Computed values

Formula, Symmetry, Case, Theory, Remark, Result, experimental value
SnHfO4, I41md, "(110) surface, 9.7 Å film", revTPSS, -, ionization energy 7.80 eV, -
Li₂Mg intermetallic, Cmcm, "Cd substitutional on Mg, 1 in 12", MACE-MPA-0 (machine-learned potential), -, substitution energy -0.56 eV, -
Co1 Ge1 Ni1 Si1 (100) surface, P2₁, 4.5 Å film, GGA-PBEsol, -, mean distance to the nearest neighbour 2.254 Å; distance between the film's outermost nuclei 3.603 Å; shortest distance between two atoms 2.205 Å, -
galena (PbS), -, "(001) face, 15.0 Å film", r²SCAN, doubtful: it includes the strain energy of another functional's geometry, surface energy 0.27 J/m2, -
Cd2ZnSe3, I-4m2, "(100) surface, 4.3 Å film", GGA-PBE, -, electron affinity 3.77 eV, -
orthorhombic LaTaO₄ (010) surface, -, 7.3 Å film, CHGNet 0.3.0 (machine-learned potential), -, surface energy 0.58 J/m2, -
As2 In3 P1 (112̄0) surface, P3m1, 8.5 Å film, GGA-PBEsol, -, surface energy 0.57 J/m2, -
HfZr3O8, Pmm2, "Nb substituting for Zr (site 2 of 2), 1 in 6", GGA-PBE, doubtful: it includes the strain energy of another functional's geometry, substitution energy 3.35 eV, -
Al2 As3 Ga2 Sb1, Pmm2, -, GGA-PBEsol, -, longitudinal speed of sound in a polycrystal 5.001 km/s; transverse speed of sound in a polycrystal 2.854 km/s; elastic Debye temperature 326.2 K, -
Ge5 Si9, R3m, -, GFN1-xTB (tight binding), -, bulk modulus 79 GPa, -
InGaSb₂ (indium gallium antimonide), Cm, -, PET-OMAD-S (machine-learned potential), -, bulk modulus 44 GPa, -
Cd1 Ge1 O4 Zn1, Pmma, -, MACE-MPA-0+D3(BJ) (machine-learned potential), -, formation energy -1.55 eV/atom, -
TaNbRu6, P4/mmm, "neutral Ru vacancy (next to 4 Nb and 8 Ru), 32-atom cell, from the pure elements", GGA-PBEsol, -, formation energy 2.57 eV, -
VCoNiSi₆ (vanadium cobalt nickel silicide), I4mm, "(100) face, 3.6 Å film", PET-OMat-S (machine-learned potential), -, surface energy 1.40 J/m2, -
Li1 Na1 Nb1 O6 Ta1, R3, -, SCAN, -, calculated band gap 3.74 eV, -
3C-SiC, F-43m, "neutral Si vacancy, 54-atom cell, C-rich", LDA, doubtful: it includes the strain energy of another functional's geometry, formation energy 7.35 eV, -
YVSi₂ (yttrium vanadium silicide), Pmc2₁, "(010) face, 16.1 Å film", LDA, -, density of states within about 0.2 eV of the Fermi level 0.725 states/eV per atom, -
rock-salt TaC, -, -, GGA-PBEsol, -, density of states within about 0.4 eV of the Fermi level 0.307 states/eV per atom, -
O4 Si1 Ti1, Cmmm, -, GGA-PBEsol, doubtful: two programs disagree under PBEsol, static dielectric constant 128.1, "Ti0.5Si0.5O2 (alloy): static permittivity = 23 (sol-gel film calcined at 600 C, 0.5 kHz to 13 MHz, approximate)"
InGaAl4N6, P3m1, "neutral N vacancy (site 6 of 6), 36-atom cell", GGA-PBE, doubtful, net spin moment of the cell 0.124 μB; largest spin moment on one atom 0.008 μB, -
CdIn₂O₄ (cadmium indium oxide), I4₁/amd, "Si substitutional on In, 1 in 8", GGA-PBEsol, doubtful: it includes the strain energy of another functional's geometry, substitution energy -2.10 eV, -
Li₄AgCl₅ (lithium silver chloride), I4/mmm, -, GGA-PBE, -, hole mass (harmonic mean over directions) 0.601 m_e; shear modulus (Hill average) 13.81 GPa; Young's modulus (Hill average) 36.28 GPa; elastic constant C11 57.02 GPa; elastic constant C12 21.96 GPa, -
PdCoIr2Si8, Cmmm, "Pt substituting for Ir, 1 in 4", PW91, -, density of states within about 0.4 eV of the Fermi level 0.230 states/eV per atom, -
PdCoPt₃Ni₃ intermetallic, P4̄m2, -, PW91, -, density of states within about 0.4 eV of the Fermi level 1.242 states/eV per atom; spin polarisation near the Fermi level -48.22 %; largest spin moment on one atom 1.925 μB, -
Bi₂Te₃ (bismuth telluride), C2/m, -, PBE+D3(BJ), -, lattice constant a 7.597 Å; lattice constant b 4.375 Å; lattice constant c 10.54 Å; density 7.807 g/cm³; mean distance to the nearest neighbour 3.099 Å; mean distance from Bi to its 6 nearest neighbours 3.153 Å, "Bi2Te3 (tetradymite structure, R-3m): density = 7.86 g/cm³ (from X-ray cell)"
P2 S1 Se2 Y4, P4̄2m, -, PET-MAD-S 1.6 (machine-learned potential), -, shear modulus (Hill average) 9.69 GPa; Young's modulus (Hill average) 27.31 GPa; highest zone-centre vibration of the computed cell 365.1 cm⁻¹; energy of mixing from Y4P2Se3 and Y4P2S3 in the P-43m structure -1.828 meV/atom; Poisson's ratio (Hill average) 0.409; longitudinal speed of sound in a polycrystal 4.184 km/s, -
Ta5NbB4, P4/m, -, PET-OMat-S (machine-learned potential), -, shear modulus (Hill average) 165.5 GPa; Young's modulus (Hill average) 408.9 GPa; highest zone-centre vibration of the computed cell 599.0 cm⁻¹; energy of mixing from Nb3B2 and Ta3B2 in the P4/mbm structure 2.414 meV/atom; Poisson's ratio (Hill average) 0.235; longitudinal speed of sound in a polycrystal 5.939 km/s, -
MgCdSSe, P3m1, "(11-20) surface, 8.3 Å film", PET-OMat-S (machine-learned potential), -, surface energy 0.35 J/m2, -
InGaAl₄P₆ (indium gallium aluminum phosphide), C222, -, GGA-PBEsol, -, Vickers hardness (empirical estimate) 6.659 GPa; longitudinal speed of sound in a polycrystal 6.727 km/s; transverse speed of sound in a polycrystal 3.753 km/s; elastic Debye temperature 449.9 K, -
HfZrN, Cmmm, "(100) surface, 11.2 Å film", r²SCAN, -, density of states within about 0.2 eV of the Fermi level 0.605 states/eV per atom, -
Sn2PtS4Se2, -, "Sb substituting for Se in a sheet, 1 in 6", GGA-PBEsol, doubtful, work function 5.76 eV, -
wurtzite ZnO (101̄0) surface, -, 8.5 Å film, LDA, -, electron affinity 4.93 eV, electron affinity = 4.6 eV ((10-10) face)